Computed values

We ran r2SCAN+U shifted to the HSE06 gap on ZnMnO₂ (Pna2₁, orthorhombic) and found that its index of refraction along a at a wavelength of 589 nm is 2.08, its refractive index at 589 nm for light polarized along b is 2.11 and its refractive index n_c at 589 nm is 2.09. We ran HSE06 hybrid DFT on GaN (P4₂/mnm, tetragonal) and found that its calculated minimum direct band gap is 3.19 eV and its calculated band gap in the presence of spin-orbit coupling is 3.19 eV. As measured, GaN (2H, P63mc) has a band gap of 3.4 eV and a band gap of 3.39 eV (300 K). When WGe₂ (I4/mmm, tetragonal) is calculated with r2SCAN meta-GGA, the elastic tensor component C11 is 359 GPa, the elastic tensor component C12 is 115 GPa, the elastic tensor component C13 is 91.6 GPa, the elastic tensor component C33 is 407 GPa, the elastic tensor component C44 is 164 GPa and the elastic tensor component C66 is 183 GPa. When PmSeCl (P2₁/m, monoclinic) is calculated with r2SCAN+rVV10, the a-axis hole effective mass is 0.23 m_0 and the hole mass along the b-axis is 0.62 m_0. When Bi₂CuNbO₆ (P2₁/c, monoclinic) is calculated with r2SCAN meta-GGA, the electron effective mass m* is 0.74 m_0. When ScCoSn (Pnma, orthorhombic) is calculated with r2SCAN meta-GGA, the volume scaling exponent of the magnetic moment is 1.87 and the incompressibility K is 86.6 GPa. When YZn₃Al (I4mm, tetragonal) is calculated with r2SCAN meta-GGA, the imaginary dielectric function ε_2 (interband only) at 0.5 eV is 37, the imaginary dielectric function ε_2 (interband only) at 0.75 eV is 25, the imaginary dielectric function ε_2 (interband only) at 1 eV is 26, the imaginary dielectric function ε_2 (interband only) at 1.25 eV is 17, the imaginary dielectric function ε_2 (interband only) at 1.5 eV is 12 and the imaginary dielectric function ε_2 (interband only) at 2 eV is 15. We ran r2SCAN meta-GGA on Ag₂SnAsSe₄ (P1, triclinic) and found that its As–Se nearest-neighbor distance is 2.45 Å, its Ag–Se nearest-neighbor distance is 2.66 Å and its Sn–Se nearest-neighbor distance is 2.70 Å. When Sc₂TiNbN₄ (P2/m, monoclinic) is calculated with r2SCAN meta-GGA, the imaginary dielectric function ε_2 (interband only) at 0.5 eV is 40, the imaginary dielectric function ε_2 (interband only) at 0.75 eV is 14, the imaginary dielectric function ε_2 (interband only) at 1 eV is 5.0, the imaginary dielectric function ε_2 (interband only) at 1.25 eV is 9.5, the imaginary dielectric function ε_2 (interband only) at 1.5 eV is 15 and the imaginary dielectric function ε_2 (interband only) at 2 eV is 4.6. When CaGaTeO₆ (P3̄1c, trigonal) is calculated with r2SCAN meta-GGA, the O spin moment magnitude (with SOC) is 0.16 μB and the net spin magnetic moment including spin–orbit interaction is 1.00 μB per formula unit. We ran r2SCAN+rVV10 on C₁₄H₁₈O₆ (P1̄, triclinic) and found that its V/N is 8.2 Å3/atom. When it is measured, the volume is 8.98 Å³/atom (296 K, diffraction). We ran r2SCAN meta-GGA on Ba2Au3Zn5 (Ibam) and found that its Ba 5d partial density of states at the Fermi level per eV per Ba atom is 0.82, its Au 5d partial density of states at the Fermi level per eV per Au atom is 0.047 and its Zn 3d partial density of states at the Fermi level per eV per Zn atom is 0.005. When V₃(PO₄)₄ (P2₁/c, monoclinic) is calculated with r2SCAN+U shifted to the HSE06 gap, the calculated absorption onset relative to the band gap is 0.18 eV, the direct absorption onset at α = 10 μm⁻¹ is 4.10 eV, the linear absorption coefficient (direct transitions, 589 nm) is 0.00 per μm and the η_max of an ideal 0.5 μm thick solar cell (direct transitions only) is 8.1 %. We ran r2SCAN meta-GGA on Zr₂RhGa (P2₁/m, monoclinic) and found that its ρλ along the worst axis is 23.6 ×10⁻¹⁶ Ω m². When ReO₃F (P2/c, monoclinic) is calculated with r2SCAN+rVV10 shifted to the HSE06 gap, the direct absorption onset at α = 1 μm⁻¹ is 4.59 eV, the calculated absorption onset relative to the band gap is 0.06 eV, the direct absorption onset at α = 10 μm⁻¹ is 4.67 eV, the linear absorption coefficient (direct transitions, 589 nm) is 0.00 per μm and the η_max of an ideal 0.5 μm thick solar cell (direct transitions only) is 0.0 %. We ran r2SCAN meta-GGA on TiFeCoGe (F4̄3m, cubic) and found that its plasma energy is 3.61 eV, its square root of the mean-square Fermi velocity is 4.73 ×10⁵ m/s and its product of electrical resistivity ρ and carrier mean free path λ is 18.5 ×10⁻¹⁶ Ω m².